Simulation summary

Compound  Space group  System  Theory  Result  measured
rhombohedral GeTe  -  at 2 gigapascals  r2SCAN  relative volume variation -5.369 %  -
B2 ScAg  Pm-3m  at 2.5 GPa  PBEsol  bulk resistivity at room temperature 21.2 micro-ohm cm  -
SnAl2C2  P-3m1  -  PBE  density of states within about 0.2 eV of the Fermi energy 0.243 states/eV per atom  -
Ti2CN  R-3m  -  PBEsol  ρph(300 K) in the ab plane 11.95 micro-ohm cm; c-axis ρe-ph at room temperature 12.27 micro-ohm cm; λe-ph 0.441; electron MFP at room temperature 7.492 nm  -
TiHfCN  P3m1  -  PBE  density of states within about 0.2 eV of the Fermi energy 0.382 states/eV per atom; average vF 4.131 10⁵ m/s  -
GaAl2P2As  I-4m2  -  SCAN  compression modulus 87 GPa  -
C15 TaV2  Fd-3m  -  LDA  density of states within about 0.2 eV of the Fermi energy 1.248 states/eV per atom  -
BN  F-43m  -  LDA  V/N 5.8 A^3/atom  volume = 5.91 Å³/atom (diffraction)